DFT (PBEsol) predicts that CeO (space group R3m) (remark: not the ground state) has a cell volume per atom of 20 Å^3/atom.
DFT (PBEsol) predicts that Ru2CaSrO6 (space group Amm2, no. 38) (-0.8% uniaxial strain along [001]) has a cell volume per atom of 11 Å^3/atom.
r2SCAN meta-GGA predicts that ZnMgGe2O4 (space group Cm, no. 8) has a cell volume per atom of 13 Å^3/atom.
revPBE predicts that AlPdZn2 (space group F-43m, no. 216) has a cell volume per atom of 15 Å^3/atom.
vdW-DF-cx gives ZnPbSSe (space group R3m, no. 160) a cell volume per atom of 29 Å^3/atom.
Experiment gives CrLaO3 (Pm-3m) a volume of 11.86 Å³/atom (diffraction). PET-OMat-S (machine-learned potential) predicts that cubic perovskite CrLaO3 (remark: not the ground state) has a cell volume per atom of 12 Å^3/atom.
revPBE+D3(BJ) predicts that AlIn2N3 (space group Cmc2_1, no. 36) (-0.8% biaxial strain in the (100) plane) has a cell volume per atom of 14 Å^3/atom.
DFT (PBE) gives In4PSb2As (space group Pm, no. 6) a cell volume per atom of 32 Å^3/atom.